r2SCAN meta-GGA run on ReCoB [Pnma] finished: cell volume per atom = 9.8 Å³ per atom; vs experimental value: volume = 9.94 Å³/atom (diffraction)
r2SCAN meta-GGA run on Hf2Ni3Pd3 [P63/mmc] finished: enthalpy of formation = -0.62 eV/atom
r2SCAN meta-GGA run on SrLaAlTiO6 [P4mm], (101) surface finished: surface energy σ = 1.48 J m⁻²
HSE06 hybrid DFT run on Tl4TiS4 [P-43m] finished: computed electronic band gap = 1.97 eV
r2SCAN meta-GGA run on ordered Mg0.2Cd0.8Te [I-4m2] finished: electronic part of the relative permittivity at the r²SCAN level = 6.86
PBEsol, at the ground state's structure run on LaOI [I4/mmm] finished: Ce(III) 5d level depth below E_C (est.) = 0.63 eV
r2SCAN+rVV10 run on Zn3WO6 [I-42m] finished: enthalpy of formation = -1.91 eV/atom
r2SCAN meta-GGA run on InNbO3 [R-3] finished: incompressibility = 29 GPa
r2SCAN+rVV10 run on SrAgCuGeS4 [I-4] finished: computed electronic band gap = 1.10 eV
r2SCAN+rVV10 run on Zn3Al2Sn3As8 [I-43m] finished: cell volume per atom = 24.4 Å³ per atom
DFT (PBEsol) run on Ag4Cd2Al3 [R3m] finished: incompressibility = 97 GPa
r2SCAN+U run on W(AsO3)(AsO4) [P3] finished: computed electronic band gap = 2.94 eV